r²SCAN gives hexagonal NPdV₂ (P6₃/mmc) an average volume per atom of 12 A^3/atom.

r²SCAN predicts that bixbyite In2O3 (Ia-3) has an average volume per atom of 13 A^3/atom. When it is measured, the volume is 12.94 Å³/atom (diffraction).

r²SCAN gives the (121) surface plane of orthorhombic Nb₂NiSi₂ (Immm) (non-spin-polarized) a surface formation energy of 2.2 J/m^2.

r2SCAN+D4 gives monoclinic AsSb₂Se₂ (C2/m) an enthalpy of formation of -0.2 eV per atom.